Calculated properties

## lithium niobate-type zinc metagermanate
HSE06 hybrid DFT results
calculated smallest direct band-gap energy Eg,dir: 3.71 eV
calculated Eg^SOC: 3.71 eV
mass density: 6.53 g cm⁻³
formation energy ΔEcp relative to the most competing phases: 110 meV atom⁻¹

## VB2O4 (space group #14), temperature: 300, grain: 50
r2SCAN+U+rVV10 results
four-phonon scattering fraction for heat-carrying modes at room temperature from the Boltzmann transport equation with r2SCAN+U: 6.4 %
mean free path at which the normalized cumulative κph reaches 0.5 at room temperature in r²SCAN+U BTE calculations: 41.3 nm
phonon thermal conductivity for a crystallite size of 50 nm normalised to bulk (vdW-corrected r2SCAN+U, T = 300 K): 56.1 %

## matsubaraite (Ti5Sr4Si4O22) (space group #12)
r2SCANh, of the electrons alone, at long wavelengths results
birefringence magnitude: 0.169
refractive index: 1.948

## CdO (space group Pm-3m)
PBE0 results
V/N: 12.0 Å^3/atom
measured: CdO (Fm-3m): volume = 12.94 Å³/atom (diffraction)

## ZnLa3Si3 (space group #63)
r2SCAN, from the optical spectrum results
plasma frequency ωp of the free electrons: 1.89 eV

## natisite-type TiNa2GeO5
r2SCAN meta-GGA results
formation energy: -2.44 eV/atom

## V4C3 (space group #65)
r2SCAN meta-GGA results
intrinsic resistivity at 300 K: 29.6 micro-ohm cm

## Na3GaF6 (space group P21/c), (011) surface
r2SCAN meta-GGA results
surface energy γ: 0.52 J m-2

## CuAgSn (space group P63/mmc)
vdW-DF3-opt2 results
formation energy: 0.09 eV/atom

## InBiTe (space group #62)
r2SCAN meta-GGA results
aa component of the lattice thermal conductivity tensor at room temperature (BTE with r2SCAN force constants): 1.64 W m⁻¹ K⁻¹
b-axis lattice thermal conductivity at room temperature from the Boltzmann transport equation with r2SCAN: 4.40 W m⁻¹ K⁻¹
c-axis κ_lat at room temperature from first-principles Boltzmann transport (r²SCAN): 0.93 W m⁻¹ K⁻¹
Λ50 at room temperature (phonon BTE, r2SCAN): 40.3 nm
average lattice thermal conductivity κL at room temperature without isotope scattering (Boltzmann transport equation, r2SCAN): 2.34 W m⁻¹ K⁻¹
four-phonon scattering fraction for heat-carrying modes at room temperature from the Boltzmann transport equation with r2SCAN: 11.1 %

## PtGeTe (space group #198)
HSE06 hybrid DFT results
calculated band gap: 0.50 eV

## Re2MoHf (space group #225)
r2SCAN meta-GGA results
mass density: 16.64 g cm⁻³
formation energy ΔEcp relative to the most competing phases: 108 meV atom⁻¹
cohesive energy: 6.94 eV/atom
D(EF): 0.27 per eV per atom

## Mo2TeSe3 (space group P3m1)
r2SCAN with independent particles and HSE06's gap results
difference in optical absorption threshold between polarizations: 0.19 eV
independent-particle electronic dielectric constant: 14.11
photovoltaic efficiency limit for an absorber thickness of 500 nm: 19.5 %
optical absorption coefficient α at 589 nm: 22.79 per μm

## Al3Fe2Si (space group #227)
r2SCAN meta-GGA results
rms Fermi velocity: 1.32 10⁵ m/s
Drude plasma frequency for E ∥ a: 1.05 eV
plasma frequency along the b axis: 1.05 eV
ωp (E ∥ c): 1.05 eV

## thallium tantalum selenide(100) surface (space group #217)
r2SCAN+rVV10 results
surface energy γ: 0.30 J m-2

## NaCs3S2 (space group #11)
r2SCAN+rVV10 results
bulk modulus K: 21 GPa

## Na2SnS3 (space group Cmc21)
strained cells' stresses (r2SCAN) results
longitudinal modulus M passed to AMSET: 39 GPa

## TlBr2 (space group #52)
optB86b-vdW results
formation energy: -0.60 eV/atom

## hexagonal GaNiMn (space group #194)
r2SCAN meta-GGA results
bulk modulus K: 139 GPa
measured: bulk modulus = 93.7 GPa (hexagonal, low-pressure, 300 K, synchrotron powder XRD in diamond anvil cell)

## Mg5Se4S (space group #71)
r2SCAN meta-GGA results
net spin moment: 0.00 μB per atom

## VNa2S2F (space group #164)
HSE06 hybrid DFT results
calculated smallest direct band-gap energy Eg,dir: 1.61 eV

## TiSc4N4 (space group #87)
r2SCAN meta-GGA results
electrical resistivity due to phonon scattering at room temperature in the direction of highest conductivity (r²SCAN plus any spin-orbit coupling correction): 26.16 micro-ohm cm

## GaPSe2S2 (space group C2), (22-1) surface
r2SCAN meta-GGA results
surface energy γ: 0.36 J m-2

## In2Ag2GeS6 (space group #9)
DD-r2SCANH with spin-orbit coupling results
calculated band gap: 2.38 eV
measured: band gap = 1.96 eV (monoclinic)